{"compound": "Sr4SiGeO8", "space_group": "F222, No. 22", "system": "sheared by +1.5% between the [100] and [001] axes", "method": "r²SCAN", "lowest optical phonon at the zone centre (negative if imaginary) [cm⁻¹]": 68.83}
{"compound": "Bi4O7", "space_group": "P-1", "method": "r²SCAN", "lowest optical phonon at the zone centre (negative if imaginary) [cm⁻¹]": 51.50, "mean electronic relative permittivity": 6.093, "long-wavelength refractive index (mean over directions)": 2.468}
{"compound": "HfPtPdCu", "space_group": "I-4m2", "system": "+0.8% biaxial strain in the (001) plane", "method": "GGA-PBEsol", "lowest optical phonon at the zone centre (negative if imaginary) [cm⁻¹]": 125.4}
{"compound": "AgAsF4", "space_group": "P4/mmm, No. 123", "method": "SevenNet-l3i5 (machine-learned potential)", "lowest optical phonon at the zone centre (negative if imaginary) [cm⁻¹]": -292.3}
{"compound": "PbSrTeO6", "space_group": "P312, No. 149", "system": "sheared by +1.5% between the [0001] and [11-20] axes", "method": "r²SCAN", "lowest optical phonon at the zone centre (negative if imaginary) [cm⁻¹]": 88.28, "mean electronic relative permittivity": 3.627, "long-wavelength refractive index (mean over directions)": 1.905}
{"compound": "CaZn2O3", "space_group": "P31m", "method": "GGA-PBEsol", "lowest optical phonon at the zone centre (negative if imaginary) [cm⁻¹]": 99.31, "mean electronic relative permittivity": 4.353, "long-wavelength refractive index (mean over directions)": 2.086}
{"compound": "NiRh2Ge", "space_group": "P4/mmm, No. 123", "method": "r²SCAN", "lowest optical phonon at the zone centre (negative if imaginary) [cm⁻¹]": 99.10}
{"compound": "Mg2SnS3", "space_group": "P-3m1", "method": "GGA-PBEsol", "lowest optical phonon at the zone centre (negative if imaginary) [cm⁻¹]": 74.87, "mean electronic relative permittivity": 8.527, "mean linear thermal expansion coefficient at 300 K [10⁻⁶/K]": 16.90, "thermal expansion coefficient across the c axis at 300 K [10⁻⁶/K]": 13.04, "thermal expansion coefficient along the c axis at 300 K [10⁻⁶/K]": 24.63, "mean Grüneisen parameter at 300 K": 1.854}
{"compound": "FeCr2S4 (iron chromium sulfide)", "space_group": "C2/m, No. 12", "system": "at 6 GPa", "method": "GGA-PBEsol", "lowest optical phonon at the zone centre (negative if imaginary) [cm⁻¹]": 161.8}
{"compound": "Li2SiS3", "space_group": "Cmc2_1, No. 36", "system": "at 2 GPa", "method": "r²SCAN", "lowest optical phonon at the zone centre (negative if imaginary) [cm⁻¹]": 91.54, "mean electronic relative permittivity": 4.156, "long-wavelength refractive index (mean over directions)": 2.038}
{"compound": "AlAgMg2Se4", "space_group": "I-42m, No. 121", "method": "r²SCAN", "lowest optical phonon at the zone centre (negative if imaginary) [cm⁻¹]": 47.53, "mean electronic relative permittivity": 5.044, "long-wavelength refractive index (mean over directions)": 2.246, "birefringence (extraordinary less ordinary index)": -0.056}
{"compound": "CaTa2O6 (calcium metatantalate)", "space_group": "P4/mmm, No. 123", "system": "keeping the SrTa2O6 lattice", "method": "GAM", "lowest optical phonon at the zone centre (negative if imaginary) [cm⁻¹]": -161.6, "mean electronic relative permittivity": 5.216, "long-wavelength refractive index (mean over directions)": 2.284, "birefringence (extraordinary less ordinary index)": -0.004}
{"compound": "Rh2NbTa5", "space_group": "P-4m2, No. 115", "method": "PET-OMAD-S (machine-learned potential)", "lowest optical phonon at the zone centre (negative if imaginary) [cm⁻¹]": 90.51}
{"compound": "AuTe2S", "space_group": "Cm, No. 8", "method": "PET-MAD-S 1.6 (machine-learned potential)", "lowest optical phonon at the zone centre (negative if imaginary) [cm⁻¹]": 43.15}
{"compound": "SnZrBa2O6", "space_group": "Fm-3m, No. 225", "method": "GGA-PBEsol", "lowest optical phonon at the zone centre (negative if imaginary) [cm⁻¹]": 35.08}
{"compound": "Be2Zn3S4Se", "space_group": "I-4m2", "system": "+2.4% shear strain between [100] and [001]", "method": "GGA-PBEsol", "lowest optical phonon at the zone centre (negative if imaginary) [cm⁻¹]": 71.96, "mean electronic relative permittivity": 5.972, "long-wavelength refractive index (mean over directions)": 2.444}
{"compound": "Pt5Ni", "space_group": "P4/mmm", "method": "EAM (force field)", "lowest optical phonon at the zone centre (negative if imaginary) [cm⁻¹]": 54.31}
{"compound": "CuZnPt2Ba4Sb4", "space_group": "Imm2, No. 44", "system": "under uniaxial strain of -2% in the [001] direction", "method": "GGA-PBEsol", "lowest optical phonon at the zone centre (negative if imaginary) [cm⁻¹]": 43.39}
{"compound": "wurtzite cadmium telluride", "system": "at 4 GPa", "method": "PET-OMAD-S (machine-learned potential)", "lowest optical phonon at the zone centre (negative if imaginary) [cm⁻¹]": 15.77, "mean lattice thermal conductivity at 300 K [W/(m K)]": 1.728, "lattice thermal conductivity across the c axis at 300 K [W/(m K)]": 1.588, "lattice thermal conductivity along the c axis at 300 K [W/(m K)]": 2.008, "mean lattice thermal conductivity at 300 K with a single isotope of each element [W/(m K)]": 1.738, "lab value": "CdTe (F-43m) at ambient pressure: thermal conductivity 6.3 W/(m K), thermal conductivity 5.28 W/(m K) (295 K, photopyroelectric diffusivity and effusivity); CdTe (sphalerite, F-43m) at ambient pressure: thermal conductivity 5.85 W/(m K) (300 K)"}
{"compound": "VNb5", "space_group": "Cmmm, No. 65", "method": "HSE", "lowest optical phonon at the zone centre (negative if imaginary) [cm⁻¹]": 103.0}
{"compound": "ZrHfZn4", "space_group": "F-43m", "method": "r²SCAN", "lowest optical phonon at the zone centre (negative if imaginary) [cm⁻¹]": 105.7}
{"compound": "NbCuNi6", "space_group": "Cmmm", "method": "PET-OMat-S (machine-learned potential)", "lowest optical phonon at the zone centre (negative if imaginary) [cm⁻¹]": 93.38}
{"compound": "CdAg2GeSeSTe2", "space_group": "Cm, No. 8", "method": "r²SCAN", "lowest optical phonon at the zone centre (negative if imaginary) [cm⁻¹]": 23.04}
{"compound": "Bi2Te2Se", "space_group": "Immm, No. 71", "method": "r²SCAN", "lowest optical phonon at the zone centre (negative if imaginary) [cm⁻¹]": -52.68}